Simulation summary

crystal & space group & theory & result & experimental value \\
\hline
HfVAl & Amm2 & r2SCAN & largest sphere-integrated spin magnetic moment 1.94 Bohr magnetons & - \\
LaCuO3 & P4/mbm, no. 127 & r2SCAN & largest sphere-integrated spin magnetic moment 0.69 Bohr magnetons; relative energy of the lowest-lying non-altermagnetic spin structure (lowest altermagnet taken as zero) -60 meV per magnetic atom & - \\
CrFeSb4 & P2/m, no. 10 & r2SCAN & largest sphere-integrated spin magnetic moment 3.08 Bohr magnetons & - \\
AgMgCr2O8 & C2/m, no. 12 & r2SCAN & largest sphere-integrated spin magnetic moment 0.43 Bohr magnetons & - \\
CrRh5P & P4/mmm & r2SCAN & largest sphere-integrated spin magnetic moment 2.49 Bohr magnetons & - \\
MgFe2F6 & Pnnm, no. 58 & r2SCAN+U & largest sphere-integrated spin magnetic moment 3.46 Bohr magnetons; splitting between spin-up and spin-down bands averaged over the top 1 eV of filled states 0.010 eV; mean spin-splitting energy over the first 1 eV of the unoccupied bands 0.007 eV; relative energy of the lowest-lying non-altermagnetic spin structure (lowest altermagnet taken as zero) 0.1 meV per magnetic atom & - \\
Y4CoPd3 & Pmm2, no. 25 & r2SCAN & largest sphere-integrated spin magnetic moment 1.37 Bohr magnetons & - \\
Ti4IrBi2 & I4/mcm & r2SCAN & largest sphere-integrated spin magnetic moment 0.57 Bohr magnetons; relative energy of the lowest-lying non-altermagnetic spin structure (lowest altermagnet taken as zero) -13 meV per magnetic atom & - \\
RbCrSnS4 & Pm, no. 6 & r2SCAN+rVV10 & largest sphere-integrated spin magnetic moment 2.76 Bohr magnetons & - \\
Mn2HfGe4O12 & P4/nbm, no. 125 & r2SCAN+U & largest sphere-integrated spin magnetic moment 4.22 Bohr magnetons; splitting between spin-up and spin-down bands averaged over the top 1 eV of filled states 0.008 eV; mean spin-splitting energy over the first 1 eV of the unoccupied bands 0.017 eV; relative energy of the lowest-lying non-altermagnetic spin structure (lowest altermagnet taken as zero) 0.5 meV per magnetic atom & - \\
Ti7In5 & C2/m, no. 12 & r2SCAN & largest sphere-integrated spin magnetic moment 0.99 Bohr magnetons & - \\
SrLaCrO4 & I4mm, no. 107 & r2SCAN+U & largest sphere-integrated spin magnetic moment 2.32 Bohr magnetons & SrLaCrO4 (tetragonal K2NiF4-type layered perovskite, I4/mmm): ordered moment = 2.25 μB (single crystal, for Cr, 4 K, single-crystal neutron diffraction) \\
Ag2CuFeF7 & C2/c, no. 15 & r2SCAN+U & largest sphere-integrated spin magnetic moment 4.04 Bohr magnetons; splitting between spin-up and spin-down bands averaged over the top 1 eV of filled states 0.008 eV; mean spin-splitting energy over the first 1 eV of the unoccupied bands 0.010 eV; relative energy of the lowest-lying non-altermagnetic spin structure (lowest altermagnet taken as zero) 0.5 meV per magnetic atom & - \\
FeCl2 & C2/m, no. 12 & r2SCAN+U+rVV10 & largest sphere-integrated spin magnetic moment 3.62 Bohr magnetons & FeCl2 (R-3m): ordered moment = 4.5 μB (for Fe, neutron diffraction) \\
GdIrGe2 & Immm, no. 71 & r2SCAN & largest sphere-integrated spin magnetic moment 7.09 Bohr magnetons & - \\
CaIrCl6 & C2/m, no. 12 & r2SCAN+rVV10 & largest sphere-integrated spin magnetic moment 0.51 Bohr magnetons & - \\
V2MoPt8 & C2/m, no. 12 & r2SCAN & largest sphere-integrated spin magnetic moment 1.29 Bohr magnetons & - \\
Ti3Pt4Cu & Pmma & r2SCAN & largest sphere-integrated spin magnetic moment 0.61 Bohr magnetons; relative energy of the lowest-lying non-altermagnetic spin structure (lowest altermagnet taken as zero) -35 meV per magnetic atom & - \\
ZnCrO(PO4) & C2/c, no. 15 & r2SCAN+U & largest sphere-integrated spin magnetic moment 2.35 Bohr magnetons; relative energy of the lowest-lying non-altermagnetic spin structure (lowest altermagnet taken as zero) -1.3 meV per magnetic atom & - \\
ScCrPt4Ga2 & P4/mmm, no. 123 & r2SCAN & largest sphere-integrated spin magnetic moment 3.31 Bohr magnetons & - \\
EuGe2 & Cmmm, no. 65 & r2SCAN & largest sphere-integrated spin magnetic moment 6.79 Bohr magnetons & - \\
CuHgPu2O8 & P2/m, no. 10 & r2SCAN+U & largest sphere-integrated spin magnetic moment 1.85 Bohr magnetons & - \\
Ba5Mo2O10 & Cc, no. 9 & r2SCAN+U & largest sphere-integrated spin magnetic moment 0.46 Bohr magnetons; relative energy of the lowest-lying non-altermagnetic spin structure (lowest altermagnet taken as zero) -1.5 meV per magnetic atom & - \\
Zr4TaFe5 & P4/mmm, no. 123 & r2SCAN & largest sphere-integrated spin magnetic moment 1.50 Bohr magnetons & - \\